Computed values

PET-OMat, harmonic, on a structure that the potential relaxed and DFT didn't predicts that anatase TiO2 (I41/amd) (remark: without LO-TO splitting) has a highest-frequency Γ mode without LO–TO splitting of 605 cm⁻¹. In the lab, it shows a highest zone-centre phonon of 639 cm⁻¹ (anatase, powder, Raman).
HSEsol gives Cs2AgVS4 (Fddd) a formation enthalpy of -1.1 eV atom⁻¹.
QSGW with the vertex gives Li2O (Fm-3m) (on the r2SCAN structure) a calculated band gap of 9.1 eV. In experiments on Li2O (Fm-3m), the band gap is 8.0 eV.
LAK gives tetragonal La10OSe14 (I41/acd) a calculated lowest direct bandgap of 2.11 eV.
revPBE+D3 predicts that chalcostibite CuSbS2 has a cell parameter a of 5.966 angstrom, a cell length b of 3.730 angstrom and a c-axis lattice parameter of 14.092 angstrom. Measurements on CuSbS2 (Pnma) find a = 6.018, b = 3.796, c = 14.495 Å (diffraction, on the paper's own axes).
r2SCAN predicts that orthorhombic In2Te3 (Imm2) has a cell parameter a of 4.417 angstrom, a cell length b of 13.321 angstrom and a c-axis lattice parameter of 6.348 angstrom.
r²SCAN0 gives hexagonal Hg3AsS4Br (P63mc) a cell parameter a of 7.463 angstrom and a c-axis lattice parameter of 9.662 angstrom. Experimentally, it has a = 7.43, c = 9.364 Å (hexagonal).
r²SCANh predicts that tetragonal RuO2 (P42/mnm) has a formation enthalpy of -1.2 eV atom⁻¹. When it is measured, the formation enthalpy is -305 kJ/mol.
PBE predicts that monoclinic La2MgTiO6 (P21/c) has a cell parameter a of 5.582 angstrom, a cell length b of 5.655 angstrom and a lattice parameter β of 125.11 °. In the lab, La2MgTiO6 (P21/c) shows a = 5.564 Å (powder XRD, on the paper's own axes).
revPBE gives cubic GdPd3 (Pm-3m) a formation enthalpy of -0.8 eV atom⁻¹. When it is measured, the formation enthalpy is -0.826 eV/atom (powder, direct synthesis calorimetry).
B3LYP gives monoclinic Li2WO3(TeO3) (P21/c) (single point on the r2SCAN geometry) a calculated band gap of 5.3 eV.
r²SCAN+D3 predicts that orthorhombic SbSeI (Pnma) (remark: the highest of several in any direction) has a νLO(Γ) of 224 cm⁻¹.